Q: What does r2SCANh give for Ca2YNbO6 in P21/c, monoclinic?
A: The high-frequency dielectric constant ε∞ is 4.07, the min. optical phonon freq. (Γ point) is 76 cm⁻¹ and the top of the phonon spectrum at Γ with the LO–TO correction applied is 783 cm⁻¹.

Q: What does r2SCANh give for pyroxene-type BiGaO3?
A: The high-frequency dielectric constant ε∞ is 4.53, the min. optical phonon freq. (Γ point) is 17 cm⁻¹ and the top of the phonon spectrum at Γ with the LO–TO correction applied is 758 cm⁻¹.

Q: What does r2SCAN meta-GGA give for Hf3GeO8 in I-42m, tetragonal?
A: The high-frequency dielectric constant ε∞ is 4.52, the min. optical phonon freq. (Γ point) is 89 cm⁻¹, the top of the phonon spectrum at Γ with the LO–TO correction applied is 795 cm⁻¹ and the average frequency of the IR-active modes is 168 cm⁻¹.

Task: estimate the r2SCANh result for double perovskite Ba2CaTeO6.
Answer: high-frequency dielectric constant ε∞ 3.55, min. optical phonon freq. (Γ point) 42 cm⁻¹ and top of the phonon spectrum at Γ with the LO–TO correction applied 763 cm⁻¹

Task: estimate the r2SCANh result for HfSnO4 in Cmmm, orthorhombic.
Answer: high-frequency dielectric constant ε∞ 3.99, min. optical phonon freq. (Γ point) 124 cm⁻¹ and top of the phonon spectrum at Γ with the LO–TO correction applied 792 cm⁻¹

Task: estimate the r2SCANh result for Ag2MgSiTe4 in I-4, tetragonal.
Answer: high-frequency dielectric constant ε∞ 7.23, min. optical phonon freq. (Γ point) 28 cm⁻¹ and top of the phonon spectrum at Γ with the LO–TO correction applied 355 cm⁻¹

Q: What does r2SCAN meta-GGA give for Mg2NbN3 in Cmc21, orthorhombic?
A: The high-frequency dielectric constant ε∞ is 5.25, the min. optical phonon freq. (Γ point) is 173 cm⁻¹, the top of the phonon spectrum at Γ with the LO–TO correction applied is 871 cm⁻¹, the average frequency of the IR-active modes is 456 cm⁻¹ and the ionic contribution to the static dielectric constant is 5.18.

Task: estimate the r2SCAN meta-GGA result for GaGeO3 in P-31m, trigonal.
Answer: high-frequency dielectric constant ε∞ 3.73, min. optical phonon freq. (Γ point) 143 cm⁻¹ and top of the phonon spectrum at Γ with the LO–TO correction applied 788 cm⁻¹

Q: What does r2SCAN+U give for Y2MoO6 in C2/c?
A: The high-frequency dielectric constant ε∞ is 4.36, the min. optical phonon freq. (Γ point) is 93 cm⁻¹, the top of the phonon spectrum at Γ with the LO–TO correction applied is 880 cm⁻¹, the ω_min of the polar optical modes is 93 cm⁻¹ and the zero-frequency birefringence is 1.00.

Task: estimate the HSE06, on the structure from r2SCAN+U result for CrVMoO7 in P-1.
Answer: high-frequency dielectric constant ε∞ 4.02

Task: estimate the HSE06, on the structure from r2SCAN result for Li3Ta4O12 in P1, triclinic.
Answer: high-frequency dielectric constant ε∞ 4.60

Q: What does r2SCAN meta-GGA give for BaZn(BO3)F in P-6?
A: The high-frequency dielectric constant ε∞ is 2.90, the min. optical phonon freq. (Γ point) is 119 cm⁻¹, the top of the phonon spectrum at Γ with the LO–TO correction applied is 1348 cm⁻¹ and the average frequency of the IR-active modes is 155 cm⁻¹.

Task: estimate the r2SCAN meta-GGA result for tetragonal AgGaS2.
Answer: high-frequency dielectric constant ε∞ 6.24, min. optical phonon freq. (Γ point) 35 cm⁻¹, top of the phonon spectrum at Γ with the LO–TO correction applied 389 cm⁻¹ and average frequency of the IR-active modes 226 cm⁻¹
When AgGaS2 (I-42d) is measured, the electronic permittivity is 5.7 (optical reflectivity).

Q: What does r2SCANh give for La3In5O12 in Pm, monoclinic?
A: The high-frequency dielectric constant ε∞ is 4.31, the min. optical phonon freq. (Γ point) is 66 cm⁻¹ and the top of the phonon spectrum at Γ with the LO–TO correction applied is 651 cm⁻¹.

Task: estimate the r2SCANh result for Bi2MgTiO6 in R3, rhombohedral.
Answer: high-frequency dielectric constant ε∞ 5.41, min. optical phonon freq. (Γ point) 77 cm⁻¹ and top of the phonon spectrum at Γ with the LO–TO correction applied 727 cm⁻¹

Q: What does HSE06 hybrid DFT give for Ca3TeO6 in P21/c, monoclinic?
A: The high-frequency dielectric constant ε∞ is 3.27, the min. optical phonon freq. (Γ point) is 100 cm⁻¹ and the top of the phonon spectrum at Γ with the LO–TO correction applied is 763 cm⁻¹.

Task: estimate the HSE06 hybrid DFT result for In5P3S3 in Pmm2, orthorhombic.
Answer: high-frequency dielectric constant ε∞ 6.76, min. optical phonon freq. (Γ point) 38 cm⁻¹ and top of the phonon spectrum at Γ with the LO–TO correction applied 390 cm⁻¹

Task: estimate the r2SCAN0 result for Ca3MgO4 in Cmmm, orthorhombic.
Answer: high-frequency dielectric constant ε∞ 3.19, min. optical phonon freq. (Γ point) 133 cm⁻¹ and top of the phonon spectrum at Γ with the LO–TO correction applied 632 cm⁻¹

Q: What does PBE0 give for ferroelectric LiTaO3 in R3c, rhombohedral?
A: The high-frequency dielectric constant ε∞ is 4.29, the min. optical phonon freq. (Γ point) is 145 cm⁻¹ and the top of the phonon spectrum at Γ with the LO–TO correction applied is 935 cm⁻¹.
In experiments on it, the electronic permittivity is 4.497 (single crystal, in the basal plane, 300 K, polarized infrared reflectivity).

Task: estimate the B3LYP result for Y2ScN3 in P-3m1.
Answer: high-frequency dielectric constant ε∞ 7.99, min. optical phonon freq. (Γ point) 123 cm⁻¹ and top of the phonon spectrum at Γ with the LO–TO correction applied 609 cm⁻¹

Task: estimate the HSEsol result for Sr2OTe in P4/nmm, tetragonal.
Answer: high-frequency dielectric constant ε∞ 4.73, min. optical phonon freq. (Γ point) 50 cm⁻¹ and top of the phonon spectrum at Γ with the LO–TO correction applied 479 cm⁻¹

Q: What does r2SCAN meta-GGA give for NaBiTe2 in R-3m?
A: The high-frequency dielectric constant ε∞ is 11.98.

Task: estimate the r2SCANh result for HfSiO4 in I41/amd.
Answer: high-frequency dielectric constant ε∞ 3.58, min. optical phonon freq. (Γ point) 147 cm⁻¹ and top of the phonon spectrum at Γ with the LO–TO correction applied 1124 cm⁻¹
In experiments on HfSiO4 (phase not stated), the electronic permittivity is 3.8.

Q: What does PBE0 give for MgHfO3 in R3c, rhombohedral?
A: The high-frequency dielectric constant ε∞ is 3.65, the min. optical phonon freq. (Γ point) is 160 cm⁻¹ and the top of the phonon spectrum at Γ with the LO–TO correction applied is 768 cm⁻¹.